## AlGaF6 [R-3]
PET-MAD-S 1.6 (machine-learned potential) results
V/N: 11.0 A^3/atom

## In₃P₂As [P3m1, trigonal], neutral phosphorus-on-arsenic antisite, cell size N_atoms = 24
mBJ results
calculated widest band gap in the vicinity of the Fermi level: 1.216 eV
calculated energy gap between occupied and unoccupied states: 1.216 eV

## AlGa₃P₄ [P4̄2m, tetragonal], gallium-site silicon (site 1 of 2), 16.7% Si doping, +2.4% biaxial strain in the (001) plane
LDA results
calculated widest band gap in the vicinity of the Fermi level: 0.808 eV
calculated energy gap between occupied and unoccupied states: 0.000 eV

## GeSiO4 [P21/c], neutral Si vacancy, 36-atom cell
PBEsol results
mean outward relaxation of the nearest neighbours around the defect: 0.120 Å
maximum host-atom displacement Δr_max: 0.211 Å

## In2PAs [P3m1], Pb substituting for In (site 3 of 6), 1 in 18
LDA results
length of lattice vector a: 4.212 Å
c-axis lattice parameter: 20.58 Å
doped-site bond distance d_avg, averaged over the 4 nearest neighbours: 2.713 Å
ΔV/V (per-atom volumes): 1.212 %

## corundum-type In₂O₃, indium-site molybdenum, on 1 of 16 sublattice sites
r2SCAN results
ΔE_sub: 0.68 eV

## AlBN₂, boron-site germanium in a sheet, on 1 of 8 sublattice sites
HSE06 results
electron affinity: 2.20 eV

## Ti2AlN [P63/mmc], neutral Al vacancy, 32-atom cell
PBE results
N(E) within ~0.4 eV of E_F: 0.563 states/eV per atom

## WGeSi [I4mm], (110) surface, 9.2 Å film
PBE results
N(E) within ~0.2 eV of E_F: 0.569 states/eV per atom

## MnFeNi₆ [Fm3̄m, cubic]
PBEsol results
V/N: 10.7 A^3/atom

## InAl2As3 [P3m1], Sn substituting for Al (site 1 of 2), under -1% of biaxial strain in the (0001) plane ({111} on the underlying cubic axes), 1 in 8
PBE results
remark: doubtful
total spin moment m_s of the cell: 0.000 Bohr magnetons
maximum atom-resolved spin moment: 0.000 Bohr magnetons

## Cd₂SSe [P6₃mc, hexagonal]
PET-OMAD-S (machine-learned potential) results
V/N: 26.4 A^3/atom

## Ga₂SeS [P3̄m1, trigonal], 2D sheet, 1 layer thick
r²SCAN+D3(BJ) results
remark: doubtful
electron affinity: 3.78 eV

## Ge₄SSe₃ [Pmc2₁, orthorhombic]
LDA results
calculated band gap: 0.69 eV
expt.: GeS0.25Se0.75 (alloy, Pnma): band gap 1.27 eV (nanostructure, diffuse reflectance)

## In₂AlPAs₂ [P3m1, trigonal]
PBE results
stiffness matrix element C13: 31.01 GPa
stiffness matrix element C33: 115.5 GPa
stiffness matrix element C44: 28.12 GPa
Poisson's ratio (Voigt–Reuss–Hill average): 0.270
theoretical Vickers hardness (H_v, empirical model): 4.810 GPa
polycrystalline longitudinal elastic wave velocity v_l: 4.689 km s⁻¹

## hexagonal close-packed Zn, gallium at a substitutional site, on 1 of 36 sublattice sites
r2SCAN results
remark: doubtful
ΔE_sub: 0.33 eV

## Al₄AsSb₃ [I4̄2m, tetragonal], aluminum-site lead, doped with 6.25% lead
r2SCAN results
calculated widest band gap in the vicinity of the Fermi level: 0.373 eV
calculated energy gap between occupied and unoccupied states: 0.000 eV

## TlNaF₂ [R3̄m, rhombohedral], (112̄0) slab, 5.2 Å thick layer
HSE06@PBE results
calculated direct band gap: 3.648 eV

## InGaP₂ [Cm, monoclinic], indium-site hafnium (site 1 of 2), doped with 16.7% hafnium
PBE results
remark: doubtful
calculated widest band gap in the vicinity of the Fermi level: 1.007 eV
expt.: undoped InGaP2 (alloy, F-43m): band gap 1.9 eV (295 K)

## B20 RhSi [P2₁3, cubic], (001) slab, 9.4 Å thick layer
CHGNet 0.3.0+D3(BJ) (machine-learned potential) results
γ_surf: 1.28 J/m2

## BiCl₃, 2D sheet
optB88-vdW results
electron affinity: 4.60 eV

## Bi₂Te₂Se [R3̄m, rhombohedral], 2D sheet, 1 layer thick
PBE+D3(BJ) results
valence band maximum below the vacuum level: 5.37 eV

## NbVO₅ [Cm, monoclinic], (010) slab, 5.6 Å thick layer
PBEsol results
electron affinity: 4.81 eV

## CaTiN2 [I-42d]
PBEsol results
calculated band gap: 2.61 eV